PBEsol+U run on Mg3V2O8 in Cmce, Ga substituting for Mg (site 2 of 2), 1 in 6 finished: theoretical largest Eg near the Fermi energy = 2.735 eV, theoretical gap between the highest occupied and lowest unoccupied levels = 0.000 eV; vs measured: undoped Mg3V2O8 (Cmce): optical gap = 3.85 eV (fundamental absorption boundary, optical absorption)
DFT (r2SCAN) run on trigonal GaInScN3 in P3m1, #156, Cd_Sc (site 2 of 2), 1/6 substitution finished: theoretical largest Eg near the Fermi energy = 1.361 eV, theoretical gap between the highest occupied and lowest unoccupied levels = 0.000 eV
hybrid DFT (HSE06) run on triclinic YNaP2S6 in P-1, #2, V_Y (q = 0), 40 atoms/cell finished: theoretical largest Eg near the Fermi energy = 1.942 eV, theoretical gap between the highest occupied and lowest unoccupied levels = 0.247 eV, total spin magnetic moment of the cell = 1 μ_B, largest single-site spin moment (m_max) = 0.281 μ_B
hybrid DFT (HSE06) run on monoclinic ordered AgGaS0.5Te1.5 in C2, #5 finished: theoretical largest Eg near the Fermi energy = 1.389 eV, theoretical gap between the highest occupied and lowest unoccupied levels = 1.389 eV
DFT (r2SCAN) run on PtHf3S8, V_Hf (q = 0) (site 1 of 2) in a sheet, 36 atoms/cell finished: theoretical largest Eg near the Fermi energy = 1.007 eV, theoretical gap between the highest occupied and lowest unoccupied levels = 1.007 eV
B3LYP run on Ge3Bi10Se2Te21 in Cm, middle pair finished: theoretical largest Eg near the Fermi energy = 1.242 eV, theoretical gap between the highest occupied and lowest unoccupied levels = 1.242 eV
r2SCAN+SOC run on orthorhombic BeLiSb in Cmc2_1, #36, Hg_Li, 1/8 substitution finished: theoretical largest Eg near the Fermi energy = 0.624 eV, theoretical gap between the highest occupied and lowest unoccupied levels = 0.000 eV
DFT (PBEsol) run on orthorhombic CdSiN2 in Pna2_1, #33 finished: theoretical largest Eg near the Fermi energy = 1.664 eV, theoretical gap between the highest occupied and lowest unoccupied levels = 1.664 eV
r2SCAN50 run on triclinic ordered Rb2AgAsSe0.5S3.5 in P1, #1, near configuration finished: theoretical largest Eg near the Fermi energy = 5.039 eV, theoretical gap between the highest occupied and lowest unoccupied levels = 5.039 eV
hybrid DFT (HSE06) run on anatase TiO2 in I4_1/amd, #141, H_O, doped with 5% hydrogen finished: theoretical largest Eg near the Fermi energy = 3.561 eV, theoretical gap between the highest occupied and lowest unoccupied levels = 0.000 eV; vs measured: undoped TiO2 (anatase, I41/amd): band gap = 3.15 eV
HISS run on triclinic K2B2Se7 in P-1, #2, V_Se (q = 0) (site 3 of 4), 44 atoms/cell finished: theoretical largest Eg near the Fermi energy = 3.165 eV, theoretical gap between the highest occupied and lowest unoccupied levels = 3.165 eV
hybrid DFT (HSE06) run on ferroelectric NbLiO3, Te_Nb, doped with 7.14% tellurium finished: theoretical largest Eg near the Fermi energy = 2.813 eV, theoretical gap between the highest occupied and lowest unoccupied levels = 1.004 eV, total spin magnetic moment of the cell = 1 μ_B, largest single-site spin moment (m_max) = 0.161 μ_B; vs measured: undoped NbLiO3 (R3c): optical gap = 3.8 eV (single crystal, approximate, absorption edge at 330 nm)
hybrid DFT (HSE06) run on Hg3AsS4Cl in P63mc, I substituting for Cl, 1 in 4 finished: theoretical largest Eg near the Fermi energy = 2.545 eV, theoretical gap between the highest occupied and lowest unoccupied levels = 2.545 eV; vs measured: undoped Hg3AsS4Cl (P63mc): band gap = 2.41 eV (optical absorption)
hybrid DFT (HSE06) run on In3GaAl2P6 in Cm, neutral P vacancy (site 5 of 6), 36-atom cell finished: theoretical largest Eg near the Fermi energy = 1.212 eV, theoretical gap between the highest occupied and lowest unoccupied levels = 0.000 eV
hybrid DFT (HSE06) run on orthorhombic ordered In0.75Al0.25As0.5Sb0.5 in Pmm2, #25 finished: theoretical largest Eg near the Fermi energy = 0.492 eV, theoretical gap between the highest occupied and lowest unoccupied levels = 0.492 eV
hybrid DFT (HSE06) run on monoclinic CoCNO2H5Cl2 in C2/c, #15 finished: theoretical largest Eg near the Fermi energy = 4.372 eV, theoretical gap between the highest occupied and lowest unoccupied levels = 4.372 eV, largest single-site spin moment (m_max) = 2.668 μ_B
HSE06+D3(BJ) run on ZrTiSnS6 in P3m1, Ga substituting for Ti, 1 in 4 finished: theoretical largest Eg near the Fermi energy = 0.488 eV, theoretical gap between the highest occupied and lowest unoccupied levels = 0.000 eV
DFT (PBEsol) run on orthorhombic MgLi2I4 in Cmmm, #65, V_Li (q = 0), 42 atoms/cell finished: theoretical largest Eg near the Fermi energy = 3.270 eV, theoretical gap between the highest occupied and lowest unoccupied levels = 0.000 eV
hybrid DFT (HSE06) run on h-BN in P63/mmc, Fe substituting for B, 1 in 24 finished: theoretical largest Eg near the Fermi energy = 3.331 eV, theoretical gap between the highest occupied and lowest unoccupied levels = 3.331 eV, total spin magnetic moment of the cell = 5 μ_B, largest single-site spin moment (m_max) = 3.675 μ_B; vs measured: undoped BN (hexagonal, P63/mmc): band gap = 6.0 eV
hybrid DFT (HSE06) run on Mg3Zn3Se4Te2 in P3m1, Bi substituting for Te (site 1 of 2), 1 in 6 (remark: doubtful: the cells may be in different spin or electronic states, so their differences needn't come from the stated change) finished: theoretical largest Eg near the Fermi energy = 0.970 eV, total spin magnetic moment of the cell = 0.000 μ_B, largest single-site spin moment (m_max) = 0.000 μ_B
SCAN+rVV10 run on trigonal Cd3BeMg2Te6 in P3m1, #156, V_Te (q = 0) (site 6 of 6), 48 atoms/cell finished: theoretical largest Eg near the Fermi energy = 0.731 eV, theoretical gap between the highest occupied and lowest unoccupied levels = 0.731 eV
B3LYP run on cubic AcOH in F-43m, #216, As_O, 1/8 substitution finished: theoretical largest Eg near the Fermi energy = 2.654 eV, theoretical gap between the highest occupied and lowest unoccupied levels = 0.768 eV, total spin magnetic moment of the cell = 1 μ_B, largest single-site spin moment (m_max) = 0.348 μ_B
DFT (r2SCAN) run on K2Rb2OBr2 in I4/mmm, tetragonal, neutral potassium on the rubidium site, 35-atom cell finished: theoretical largest Eg near the Fermi energy = 1.334 eV, theoretical gap between the highest occupied and lowest unoccupied levels = 1.334 eV
AM05 run on MgCdHgS3 in Cm, In substituting for Hg (site 2 of 2), 1 in 4 finished: theoretical largest Eg near the Fermi energy = 1.165 eV, theoretical gap between the highest occupied and lowest unoccupied levels = 0.000 eV
hybrid DFT (HSE06) run on cubic CrSc2H6 in Fm-3m, #225 finished: theoretical largest Eg near the Fermi energy = 1.446 eV, theoretical gap between the highest occupied and lowest unoccupied levels = 1.446 eV
GW (G₀W₀@r2SCAN) run on rhombohedral Bi2Sr3Se6 in R-3m, #166, As_Bi, 1/6 substitution finished: theoretical largest Eg near the Fermi energy = 1.195 eV, theoretical gap between the highest occupied and lowest unoccupied levels = 1.195 eV
HSE12s run on La2FeSnO6 in R-3, Y substituting for La, 1 in 6 (remark: not the ground state; doubtful) finished: theoretical largest Eg near the Fermi energy = 3.365 eV
hybrid DFT (HSE06) run on δ-AlLiO2, Hg_Al, 1/10 substitution finished: theoretical largest Eg near the Fermi energy = 4.254 eV, theoretical gap between the highest occupied and lowest unoccupied levels = 1.419 eV, total spin magnetic moment of the cell = 1 μ_B, largest single-site spin moment (m_max) = 0.233 μ_B
hybrid DFT (HSE06) run on cubic double perovskite TaAlSr2O6, Bi_Ta, 1/4 substitution finished: theoretical largest Eg near the Fermi energy = 3.874 eV, theoretical gap between the highest occupied and lowest unoccupied levels = 3.874 eV
hybrid DFT (HSE06) run on cubic ZnTe, Ir_Zn, 1/16 substitution finished: theoretical largest Eg near the Fermi energy = 1.112 eV, theoretical gap between the highest occupied and lowest unoccupied levels = 1.112 eV, total spin magnetic moment of the cell = 3 μ_B, largest single-site spin moment (m_max) = 1.566 μ_B; vs measured: undoped ZnTe (F-43m): band gap = 2.39 eV (2 K)
SCAN+rVV10 run on ordered W0.4Mo0.6S0.4Se1.6, Bi_Mo (site 3 of 3) in a sheet, 1/6 substitution finished: theoretical largest Eg near the Fermi energy = 0.331 eV, theoretical gap between the highest occupied and lowest unoccupied levels = 0.057 eV
hybrid DFT (HSE06) run on monoclinic V3Ba2O9 in P2_1, #4, Rh_V (site 2 of 3), 1/6 substitution finished: theoretical largest Eg near the Fermi energy = 2.599 eV, theoretical gap between the highest occupied and lowest unoccupied levels = 2.599 eV, total spin magnetic moment of the cell = 2 μ_B, largest single-site spin moment (m_max) = 0.771 μ_B